{"formula": "LaInBiSb", "sg": "C2/m", "case": "spin-orbit: if heavy", "xc": "the bands' velocities (r2SCAN, with PBEsol's spin-orbit correction)", "plasma frequency ω_p (r²SCAN, with any spin-orbit correction) [eV]": 3.11}
{"formula": "ordered Cd0.375Zn0.625Br2", "sg": "C2", "xc": "r²SCAN", "total magnetic moment per atom [Bohr magnetons per atom]": 0.00}
{"formula": "double perovskite Ba2YSbO6", "xc": "r²SCAN", "formation energy [eV atom⁻¹]": -2.95}
{"formula": "(112) LiBe2InTe4 surface", "sg": "I-4", "xc": "r2SCAN+rVV10", "surface energy per unit area [J/m2]": 0.62}
{"formula": "MgCd2Sb2", "sg": "I41/acd", "case": "temperature: 300", "xc": "r2SCAN+rVV10", "c-axis phonon thermal conductivity κ_ph at T = 300 K (Boltzmann transport equation, r²SCAN meta-GGA) [W/(m·K)]": 0.50}
{"formula": "Sr2AlIrO6", "sg": "Fm-3m", "xc": "r²SCAN", "modulus of rigidity [GPa]": 102, "Young's modulus [GPa]": 259}
{"formula": "ordered Sn0.5Si0.5As", "sg": "R3m", "xc": "r2SCAN+rVV10", "mass per unit volume [g/cm3]": 4.76, "decomposition energy ΔE_d (compound minus competing phases) [meV atom⁻¹]": 104, "cohesion energy [eV atom⁻¹]": 3.60, "total density of states (TDOS) at E_F [per eV per atom]": 0.02}
{"formula": "spinel CdIn2Se4", "xc": "r2SCAN+rVV10", "cell volume per atom [Å^3/atom]": 26.4}
{"formula": "CaPtGe", "sg": "P213", "xc": "HSE06, intrinsic part, bands filled at 300 K", "HSE06 SHC [ħ/e S/cm]": 307, "HSE06 intrinsic SHC for a spin current polarized along its flow direction [ħ/e S/cm]": 108}
{"formula": "NaTmO2", "sg": "R-3m", "xc": "r²SCAN", "remark": "4f moments left out", "total magnetic moment per atom [Bohr magnetons per atom]": 0.00}
{"formula": "K2Hg2Sb2Te5Se", "sg": "Pmn21", "case": "temperature: 300", "xc": "r²SCAN", "lattice contribution to the thermal conductivity at 300 K, maximized over direction (Boltzmann equation, r2SCAN functional) [W/(m·K)]": 0.30, "r2SCAN-BTE orientationally averaged lattice thermal conductivity at 300 K in the isotopically pure limit [W/(m·K)]": 0.26, "Γ_4ph/Γ_total of heat-carrying phonons at 300 K (r2SCAN, BTE) [%]": 16.8, "phonon MFP at 50% of cumulative κ_L at 300 K from the Boltzmann transport equation with r2SCAN [nm]": 17.6, "r2SCAN-BTE κ_l ∥ a at 300 K [W/(m·K)]": 0.30, "BTE-calculated b-direction phonon thermal conductivity κ_ph at 300 K in r2SCAN [W/(m·K)]": 0.20}
{"formula": "ScZrTe3", "sg": "Imm2", "xc": "r²SCAN", "cell volume per atom [Å^3/atom]": 29.3}
{"formula": "(211) Cu6Be2Si3 surface", "sg": "Ibam", "xc": "r²SCAN", "remark": "perhaps lowered by a distortion", "surface energy per unit area [J/m2]": 0.86}
{"formula": "CaGeTe2", "sg": "R-3m", "xc": "derived from perturbation theory for the dielectric response (r2SCAN)", "highest principal index of refraction": 3.62, "average transverse effective charge of germanium [e]": 4.26}
{"formula": "SrTaN2", "sg": "R-3m", "xc": "r²SCAN", "formation energy [eV atom⁻¹]": -1.21}
{"formula": "ZnGaGeN3", "sg": "Pna21", "xc": "HSE06", "calculated energy gap [eV]": 3.17, "observed": "ZnGaGeN3 (alloy, P63mc): band gap 3.03 eV (diffuse reflectance)"}
{"formula": "CoTiTe", "sg": "F-43m", "xc": "LDA", "modulus of rigidity [GPa]": 58, "Young's modulus [GPa]": 155}
{"formula": "(110) chalcopyrite CuGaTe2 surface", "xc": "r2SCAN+rVV10", "ionization potential [eV]": 4.88}
{"formula": "(01-13) ordered Ga0.5Al0.5As surface", "sg": "P3m1", "xc": "r2SCAN+rVV10", "surface energy per unit area [J/m2]": 0.99}
{"formula": "Cu2V2O7", "sg": "P21/c", "xc": "r2SCAN+U", "K_0 [GPa]": 82, "observed": "Cu2V2O7 (phase not stated): bulk modulus 64 GPa"}
{"formula": "LaSnF", "sg": "P4/nmm", "case": "(100) surface", "xc": "r²SCAN", "work function [eV]": 3.05}
{"formula": "KSnSb", "sg": "R-3m", "xc": "r2SCAN+rVV10", "cell volume per atom [Å^3/atom]": 36.0, "observed": "KSnSb (P63mc): volume 35.89 Å³/atom (diffraction)"}
{"formula": "B2PN", "sg": "I-42d", "case": "(110) surface", "xc": "r²SCAN", "surface energy per unit area [J/m2]": 1.46}
{"formula": "Pd3Pb2S2", "sg": "R-3m", "xc": "r²SCAN", "K_0 [GPa]": 67}